{"formula": "CO2", "sg": "P42/mnm", "xc": "rMS-RPBEl", "calculated band gap [eV]": 7.5}
{"formula": "Sb2O3", "sg": "P21/c", "xc": "HSE06@PBE", "calculated band gap [eV]": 3.1, "experiment": "Sb2O3 (Fd-3m): optical gap = 4.0 eV (roughly, for indirect transitions, at an unstated temperature, by optical measurements)"}
{"formula": "ordered Mg0.5Hg0.5Se", "sg": "C2/c", "xc": "DFT (r2SCAN)", "remark": "doubtful: it relaxed to a cell whose proportions differ from the given one's by over 8%", "calculated band gap [eV]": 1.9}
{"formula": "Hf2MnCo3", "sg": "R-3m", "xc": "PBEsol+SOC", "calculated band gap [eV]": 0.0}